Within linear response in r2SCAN, zirconium bismuth selenide (Zr5Bi3Se) [#193] is found to have an electron-phonon coupling constant of 0.57.

Within linear response in PBEsol, Ba2CdBi intermetallic [#225] is found to have an electron-phonon coupling constant of 0.90.

CuAl2-type CuIn2 [#140] was studied in linear response in PBEsol, where its electron-phonon coupling constant equals 0.47.

Within linear response in PBEsol, KPb2 [Fd-3m] is found to have an electron-phonon coupling constant of 0.74.

CaF2-type platinum dialuminide was studied in linear response in PBEsol, where its electron-phonon coupling constant equals 0.40.

Within linear response in PBEsol, YZr2 intermetallic [#191] is found to have an electron-phonon coupling constant of 0.65.

Within linear response in PBEsol, lanthanum cobalt silicide (LaCoSi3) [#107] is found to have an electron-phonon coupling constant of 0.36.

PtIn2 intermetallic [#225] was studied in linear response in PBEsol, where its electron-phonon coupling constant equals 0.32.

Within linear response in r2SCAN, Hf3Tc3ZnGe2 [P-62m] is found to have an electron-phonon coupling constant of 0.68.

Ac3Ir intermetallic [#164] was studied in linear response in PBEsol, where its electron-phonon coupling constant equals 0.61.

barium carbide (BaC) [#12] was studied in linear response in PBEsol, where its electron-phonon coupling constant equals 0.27.

Within linear response in PBEsol, LaTh2BiSb2 [P-3m1] is found to have an electron-phonon coupling constant of 0.26.

Zr2CN [#166] was studied in linear response in r2SCAN, where its electron-phonon coupling constant equals 0.49.

Within linear response in PBEsol, Ba3Ag2 intermetallic [#139] is found to have an electron-phonon coupling constant of 0.52.

D022 titanium trialuminide was studied in linear response in PBEsol, where its electron-phonon coupling constant equals 0.16.

Within linear response in PBEsol, LaRu2Ga2H [P4/mmm] is found to have an electron-phonon coupling constant of 1.34.

niobium nitride (Nb3N4) [#187] was studied in linear response in PBEsol, where its electron-phonon coupling constant equals 0.65.

CeCo2B2C [#139] was studied in linear response in PBEsol, where its electron-phonon coupling constant equals 0.24.

barium platinum germanide (BaPtGe2) [#63] was studied in linear response in PBEsol, where its electron-phonon coupling constant equals 0.62.

rock-salt scandium monoselenide [#225] was studied in linear response in PBEsol, where its electron-phonon coupling constant equals 0.96.

Within linear response in PBEsol, Pt7Ag intermetallic [#225] is found to have an electron-phonon coupling constant of 0.40.

Within linear response in PBEsol, zirconium niobium hydride (Zr2NbH2) [#139] is found to have an electron-phonon coupling constant of 0.81.

yttrium scandium sulfide (YScS2) [#166] was studied in linear response in PBEsol, where its electron-phonon coupling constant equals 0.65.

Measurements on WP (Pnma) find an electron–phonon coupling constant of 0.453 (single crystal, by McMillan's formula, McMillan formula). tungsten phosphide [#109] was studied in linear response in PBEsol, where its electron-phonon coupling constant equals 0.62.